formula; space group; case; functional; remark; result; observed
TaNb3Mo2C3; P3m1; -; PET-OMat-S (machine-learned potential); -; bulk modulus 231 GPa; -
Mg2TiGeO6; R3; -; DFT (PBE); -; elastic Debye temperature θ_D 680.5 K; -
Al3Pt; Pm-3m; -; MACE-MPA-0 (machine-learned potential); -; "longitudinal sound velocity v_l (polycrystalline) 4.735 km s⁻¹; polycrystalline shear wave velocity 1.824 km s⁻¹; elastic Debye temperature θ_D 251.0 K"; -
Ga4N3P; P-43m; using the Al4N3P cell parameters; PET-OMAD-S (machine-learned potential); -; "longitudinal sound velocity v_l (polycrystalline) 7.003 km s⁻¹; polycrystalline shear wave velocity 3.663 km s⁻¹; elastic Debye temperature θ_D 523.7 K"; -
GaAlN2; C2/m; -; DFT (PBEsol); -; volume 10.5 Å³ per atom; -
ordered CdS0.5Se0.5; P3m1; +1% uniaxial strain parallel to [0001]; Stillinger-Weber (force field); without LO-TO splitting; maximum zone-center phonon frequency (no LO-TO splitting) 361 cm^-1; -
Ag2I3; R-3c; -; DFT (r2SCAN); -; formation energy from the elements -0.33 eV per atom; -
Pt5Ga3; Cmmm; -; DFT (PBE); -; D(E) averaged from about 0.2 eV below to about 0.2 eV above E_F 0.331 states/eV per atom; -
Al2NP; P3m1; -; DFT (LDA); -; formation energy from the elements -0.83 eV per atom; -
ordered W0.5Mo0.5SSe; P-6m2; -; PBE+D3(BJ); -; directional harmonic mean hole mass ⟨1/m_h*⟩⁻¹ 0.760 m₀; -
CuInBr4; C2/m; at 0.5 gigapascals; PBE+D3(BJ); -; "longest In bond length in the first coordination shell 2.749 angstrom; relative volume variation -2.404 %"; -
Cd5S4Te; R3m; -; PET-OMAD-S+D3(BJ) (machine-learned potential); -; formation energy from the elements -0.56 eV per atom; -
Sr2HfRuO6; I4/m; -; DFT (r2SCAN); -; volume 12.9 Å³ per atom; -
AuCuSn8; C222; -; MACE-MPA-0 (machine-learned potential); -; formation energy from the elements -0.02 eV per atom; -
β-Si3N4; P6_3/m; at 6 gigapascals; HSE06@PBE; -; computed E_g (direct) 6.121 eV; Si3N4 (cubic spinel, Fd-3m) at ambient pressure: band gap 4.8 eV (powder, soft X-ray absorption and emission spectroscopy)
InB5N3P3; Amm2; -; PBE+D3(BJ); -; frequency of the lowest Γ-point optical mode (negative values denote imaginary frequencies) -250.5 cm^-1; -